DFT results

MgGeN2 in R-3m, +1% uniaxial strain along [11-20] by GW (G0W0 from PBE) -> theoretical Eg 3.6 eV [lab value: MgGeN2 (Pna21): band gap = 4.28 eV (film, optical transmittance)]
RuNb2 in I4/mcm, no. 140 by r2SCAN+SOC -> mean density of states in a window of roughly ±0.2 eV centred on EF 0.972 states/eV per atom
YCdCsF6 in P312, no. 149 by PET-MAD-S 1.6 (machine-learned potential) -> Voigt–Reuss–Hill shear modulus 9.22 GPa, Young's modulus (Voigt–Reuss–Hill average) 24.88 GPa, elastic modulus C11 52.70 GPa, elastic modulus C12 35.83 GPa, elastic modulus C13 18.00 GPa, elastic modulus C33 26.20 GPa
SnMgAs2 in Pna21, no. 33 by PET-MAD-S 1.6 (machine-learned potential) -> lowest zone-center optical phonon frequency (negative if imaginary) 47.08 1/cm
Ga2AlInSb4 in Amm2, no. 38 by LDA -> bulk elastic modulus 53 GPa
CuGeAsTe in R3m, no. 160 by r2SCAN+rVV10 -> formation enthalpy 0.0 eV/atom
CsLi2Bi in Pmmn by SevenNet-0 (machine-learned potential) -> Voigt–Reuss–Hill shear modulus 5.45 GPa, Young's modulus (Voigt–Reuss–Hill average) 14.22 GPa, maximum phonon frequency at Γ (simulation cell) 354.1 1/cm, polycrystalline Poisson's ratio ν (Hill average) 0.304, longitudinal wave velocity of the polycrystalline aggregate 2.096 km/s, polycrystalline shear wave velocity 1.112 km/s
LaBaNO in R3m, no. 160 by PBEsol -> electron effective mass 0.76 m0
half-Heusler SnAuSc by PET-OMAD-S (machine-learned potential) -> directionally averaged lattice thermal conductivity κL at room temperature 9.304 W/(m K), isotopically pure lattice thermal conductivity κ_pure at room temperature, averaged over x, y and z 9.376 W/(m K) [lab value: thermal conductivity = 11 W/(m K) (polycrystal, 295 K, less the electrons' part, flash diffusivity with Dulong-Petit heat capacity)]
RbBe2F5 in C2 by optB88-vdW -> electron effective mass 0.58 m0
Nb2WMo in C2/m by PET-MAD-S 1.6 (machine-learned potential) -> formation enthalpy 0.0 eV/atom
AgHfNbO5 in C2/c, on the lattice of AgHfVO5 by GW (G0W0 from r2SCAN) -> theoretical lowest direct bandgap 3.790 eV